r2SCAN predicts that W2MoSi6 (space group C222) has a lattice constant a of 4.582 angstrom, a b-axis lattice constant of 7.941 angstrom and a unit-cell edge length c of 6.601 angstrom. PBE+D3(BJ) gives Bi<sub>S</sub> (6-fold site) in Sb<sub>2</sub>S<sub>3</sub> (diantimony trisulfide) (space group No. 166) (doped at 1 in 21, biaxially strained by +1.5% in the (0001) plane) a lattice constant a of 3.938 angstrom, a unit-cell edge length c of 26.98 angstrom, an average bond length at the dopant site (6 nearest neighbors) of 3.015 angstrom and a relative change in volume per atom of 0.806 %. Experiment gives WN (P-6m2) a = 2.9 Å (hP2). PBEsol gives δ-tungsten mononitride a lattice constant a of 2.840 angstrom and a unit-cell edge length c of 2.884 angstrom. PBEsol predicts that AuCuIn<sub>8</sub> (space group No. 21) has a lattice constant a of 6.192 angstrom, a b-axis lattice constant of 11.93 angstrom, a unit-cell edge length c of 6.295 angstrom, a volumetric mass density of 8.420 g/cc, an average nearest-neighbor distance of 2.733 angstrom and a closest atom–atom distance of 2.714 angstrom. PBE gives H substituting for O in Ge2N2O (space group Cmc21) (25% H) a lattice constant a of 9.656 angstrom, a b-axis lattice constant of 5.867 angstrom, a unit-cell edge length c of 5.197 angstrom, an average bond length at the dopant site (2 nearest neighbors) of 1.776 angstrom and a relative change in volume per atom of 2.466 %. r2SCAN gives P<sub>C</sub> (next to 1 Nb and 3 Si) in NbSiC<sub>2</sub> (space group No. 186) (1 in every 16 substituted) a lattice constant a of 3.227 angstrom, a unit-cell edge length c of 11.23 angstrom, an average bond length at the dopant site (4 nearest neighbors) of 2.271 angstrom and a relative change in volume per atom of 2.941 %. r2SCAN gives LuGaAl<sub>2</sub>O<sub>6</sub> (space group No. 146) a lattice constant a of 5.064 angstrom and a unit-cell edge length c of 13.37 angstrom. PBE gives a 2D slab of GeTe (germanium(II) telluride) a lattice constant a of 4.234 angstrom, a b-axis lattice constant of 4.364 angstrom and a geometric thickness (center to center of the outermost atoms) of 3.038 angstrom. rev-vdW-DF2 predicts that Nb<sub>Pt</sub> in 1T-platinum(IV) selenide (doped at 1 in 9, biaxially strained by +1.5% in the (0001) plane) has a lattice constant a of 3.830 angstrom, a unit-cell edge length c of 5.028 angstrom, an average bond length at the dopant site (6 nearest neighbors) of 2.635 angstrom and a relative change in volume per atom of 2.711 %. PBEsol predicts that RhAl<sub>3</sub> (space group No. 221) has a lattice constant a of 3.843 angstrom, a volumetric mass density of 5.378 g/cc, an average nearest-neighbor distance of 2.718 angstrom and a closest atom–atom distance of 2.718 angstrom. Measurements on CaTe (Fm-3m) find a = 6.34 Å (rock-salt, 298 K) and a density of 4.33 g/cm³ (B1). PBEsol gives rock-salt calcium monotelluride (space group No. 225) a lattice constant a of 6.299 angstrom, a volumetric mass density of 4.456 g/cc, an average nearest-neighbor distance of 3.150 angstrom and an avg. distance from Te to its 6 NNs of 3.150 angstrom. PBE predicts that Fe<sub>Zn</sub> (site 1 of 5) in CdZn<sub>5</sub>O<sub>6</sub> (space group No. 156) (1 in every 15 substituted) has a lattice constant a of 3.320 angstrom, a unit-cell edge length c of 16.35 angstrom, an average bond length at the dopant site (4 nearest neighbors) of 1.946 angstrom and a relative change in volume per atom of 0.022 %. r2SCAN gives Ni<sub>Co</sub> (6-fold site) in Co<sub>9</sub>S<sub>8</sub> (nonacobalt octasulfide) (space group No. 139) (1 in every 18 substituted) a lattice constant a of 6.897 angstrom, a unit-cell edge length c of 9.748 angstrom, an average bond length at the dopant site (6 nearest neighbors) of 2.369 angstrom and a relative change in volume per atom of 1.048 %. PBE gives Bi<sub>Ge</sub> (site 2 of 6) in PbSi<sub>5</sub>Ge<sub>6</sub> (space group No. 156) (1 in every 18 substituted) a lattice constant a of 4.056 angstrom, a unit-cell edge length c of 20.31 angstrom, an average bond length at the dopant site (4 nearest neighbors) of 2.719 angstrom and a relative change in volume per atom of 2.144 %. rVV10 predicts that Ge<sub>2</sub>SSe (space group No. 11) has a lattice constant a of 4.501 angstrom, a b-axis lattice constant of 3.829 angstrom and a unit-cell edge length c of 10.96 angstrom. PBE predicts that Rh2O3(III)-type diindium trioxide has a lattice constant a of 5.584 angstrom, a b-axis lattice constant of 5.775 angstrom and a unit-cell edge length c of 16.15 angstrom. PBE predicts that W<sub>Ta</sub> in VTaC<sub>2</sub> (space group No. 166) (1 in every 7 substituted) has a lattice constant a of 3.074 angstrom, a unit-cell edge length c of 14.85 angstrom, an average bond length at the dopant site (6 nearest neighbors) of 2.191 angstrom and a relative change in volume per atom of -0.499 %. PBE gives WGeSi (space group No. 107) a lattice constant a of 3.287 angstrom, a unit-cell edge length c of 8.086 angstrom, a volumetric mass density of 10.82 g/cc, an average nearest-neighbor distance of 2.650 angstrom and a closest atom–atom distance of 2.648 angstrom. Experiment gives NbGe2 (CrSi2 type, P6222) a density of 8.295 g/cm³ (X-ray density). PBEsol predicts that NbGe2 (space group I4/mmm) has a lattice constant a of 3.357 angstrom, a unit-cell edge length c of 8.484 angstrom, a volumetric mass density of 8.273 g/cc, an average nearest-neighbor distance of 2.751 angstrom and a closest atom–atom distance of 2.751 angstrom. In experiments on unstrained La2O3 (hexagonal, P-3m1), a = 3.94, c = 6.13 Å. PBEsol predicts that A-type lanthanum sesquioxide (ε<sub>biaxial</sub> = +1.5%, strain plane (0001)) has a lattice constant a of 3.963 angstrom and a unit-cell edge length c of 5.941 angstrom. In experiments on Si (α), the density is 2.33 g/cm³ (298 K). PBE predicts that Si (space group C2/m) has a lattice constant a of 13.91 angstrom, a b-axis lattice constant of 3.868 angstrom, a unit-cell edge length c of 6.361 angstrom, a volumetric mass density of 2.196 g/cc, an average nearest-neighbor distance of 2.349 angstrom and a conventional unit-cell parameter β of 96.84 °. PBEsol predicts that MnTe<sub>2</sub> (manganese ditelluride) (space group No. 205) (remark: not the ground state) has a lattice constant a of 6.290 angstrom. PBE+D3(BJ) predicts that As<sub>Se</sub> (next to 3 Nb) in NbMoSe<sub>4</sub> (space group No. 187) (As doping level: 25%) has a lattice constant a of 3.311 angstrom, an average bond length at the dopant site (3 nearest neighbors) of 2.644 angstrom and a relative change in volume per atom of -3.245 %. rev-vdW-DF2 gives S<sub>Te</sub> in WTiSe<sub>2</sub>Te<sub>2</sub> (space group No. 187) (1 in every 8 substituted) a lattice constant a of 3.484 angstrom, a unit-cell edge length c of 13.18 angstrom, an average bond length at the dopant site (3 nearest neighbors) of 2.416 angstrom and a relative change in volume per atom of -1.454 %. When PbTiO3 (P4mm) is measured, a = 3.9, c = 4.151 Å (diffraction). PBE predicts that tetragonal PbTiO3 (space group P4mm) has a lattice constant a of 3.840 angstrom and a unit-cell edge length c of 4.774 angstrom. As measured, PtSi (Pnma) has a = 5.93 Å (oP8, on the paper's own axes). PBE predicts that MnP-type platinum monosilicide has a lattice constant a of 5.649 angstrom, a b-axis lattice constant of 3.637 angstrom and a unit-cell edge length c of 5.984 angstrom. PBEsol gives S<sub>O</sub> in CsO<sub>2</sub> (caesium superoxide) (space group No. 139) (doped at 1 in 16, biaxially strained by -2% in the (001) plane) a lattice constant a of 4.237 angstrom, a unit-cell edge length c of 7.324 angstrom, a mean separation between the doped site and its nearest neighbour (NN) of 1.550 angstrom and a relative change in volume per atom of 2.292 %. r2SCAN predicts that InGaAs<sub>2</sub> (space group No. 156) has a lattice constant a of 4.151 angstrom, a unit-cell edge length c of 6.864 angstrom, a volumetric mass density of 5.421 g/cc, an average nearest-neighbor distance of 2.506 angstrom and a closest atom–atom distance of 2.457 angstrom. PBE predicts that Fe<sub>Co</sub> (site 2 of 2) in dhcp cobalt metal (Fe doping level: 6.25%) has a lattice constant a of 2.491 angstrom, a unit-cell edge length c of 8.099 angstrom, an average bond length at the dopant site (12 nearest neighbors) of 2.500 angstrom and a relative change in volume per atom of 0.379 %. PBE gives VMoN<sub>2</sub> (space group No. 194) a lattice constant a of 2.794 angstrom and a unit-cell edge length c of 11.03 angstrom. PBE predicts that PtAuSn<sub>4</sub> (space group No. 166) has a lattice constant a of 4.703 angstrom and a unit-cell edge length c of 23.25 angstrom. PBE gives As<sub>Te</sub> (site 3 of 6) in a sheet of Bi<sub>3</sub>SbTe<sub>6</sub> (1 in every 12 substituted) a lattice constant a of 4.334 angstrom, a b-axis lattice constant of 7.621 angstrom, a geometric thickness (center to center of the outermost atoms) of 7.579 angstrom, an average bond length at the dopant site (6 nearest neighbors) of 3.119 angstrom and an areal strain based on area per atom of -1.415 %.